Computed values

NaPb₂SbTe₄ (Cmmm, #65) / hybrid DFT (HSE06) / calculated band gap 0.88 eV
ICl (P21/c) / HSE06+D3 / volume 33.2 Å³ per atom; vs experiment: volume = 35.72 Å³/atom (diffraction)
Au₂CdCsLi (I-4m2, #119) / DFT (r2SCAN) / volume 26.7 Å³ per atom
B₃Dy₃Li₂O₁₀ (P1, #1) / DFT (r2SCAN) / volume 11.5 Å³ per atom
XeO2F2 (Cmcm) / r²SCAN+rVV10 / volume 15.6 Å³ per atom
Ba2PdP3 (P21/c) / r²SCAN+rVV10 / width of the clear window above the lowest plasmon 0.00 eV / width of the hyperbolic range of photon energy 0.00 eV / chroma C* 1 / lightness L* 65 / redness a* 1 / yellowness b* 0.00
SnNb2CCl2 (P-3m1), wavelength: 633, thickness: 10 / PBEsol, from the optical spectrum / plasma energy of the free electrons 5.04 eV
Cd₂Ge₂LaSr (P-3m1, #164) / DFT (r2SCAN) / magnetic moment 0.00 μB per atom
strontium azide (Sr(N₃)₂) (Fddd, #70) / DFT (r2SCAN) / density 2.73 g/cm³ / energy above competing phases 60 meV/atom / cohesive energy 4.59 eV/atom; vs experiment: density = 2.73 g/cm³
orthorhombic dicalcium silicide / hybrid DFT (HSE06) / calculated band gap 0.73 eV; vs experiment: band gap = 0.9 eV (298 K, from conductivity slope or optical absorption edge, not stated which)
As₂Ba₃O₂Zn₂ (C2/m, #12) / DFT (r2SCAN) / calculated band gap 0.83 eV
cubic antiperovskite AlLa₃N / isotropic Eliashberg theory in PBEsol / superconducting temperature by isotropic Eliashberg theory 0.2 K
orthorhombic strontium hydride / optB86b-vdW / calculated band gap 3.17 eV
IrZn (P-6m2) / phonons alone in r²SCAN, at 300 K / mean free path of electrons at 300 K in r2SCAN 10.5 nm
NSc₂Tl (P6₃/mmc, #194) / DFT (PBEsol) / phonon-limited resistivity at 300 K 17.8 μΩ cm
MgPt₂Zr (Fm-3m, #225) / DFT (r2SCAN) / density 12.13 g/cm³ / energy above competing phases 25 meV/atom / cohesive energy 5.72 eV/atom / states at Fermi level 0.50 per eV per atom
CuK₂Sb (Cmcm, #63) / r²SCAN+rVV10 / hole mass in the heaviest direction 2.17 mₑ / holes' distance to the next band at their edge 0.61 eV / electrons' least distance to the next band, among the states near their edge 0.36 eV / holes' least distance to the next band, among the states near their edge 0.38 eV / greatest mass of either carrier in any direction 2.17 mₑ
Cl₆Cs₂InSb (Fm-3m, #225) / r²SCAN+rVV10 with independent particles and HSE06's gap, where absorption reaches 1 per μm / photon energy at which absorption reaches 1 per μm 0.77 eV
B₂PrRh₃ (P6/mmm, #191) / the free ion's multiplets / free f ion's effective moment at 300 K 3.6 μB
Pa₂Sb₃Te (P4mm, #99) / r²SCAN+rVV10 / density 9.45 g/cm³ / energy above competing phases -3 meV/atom / cohesive energy 4.85 eV/atom / states at Fermi level 0.46 per eV per atom
As₄GeTe₇ (P-3m1, #164) / G₀W₀@r²SCAN / least direct gap by G0W0 from r2SCAN 0.34 eV
AlInO₃ (R-3, #148) / r²SCAN, averaged at 300 K / mean hole mass 2.80 mₑ
CuGaScZn (F-43m, #216) / DFT (r2SCAN) / density 6.70 g/cm³ / energy above competing phases 120 meV/atom / cohesive energy 3.41 eV/atom / states at Fermi level 0.27 per eV per atom
CaNb₂O₈Th (C2, #5) / r²SCAN with independent particles and HSE06's gap / Abbe number 35.2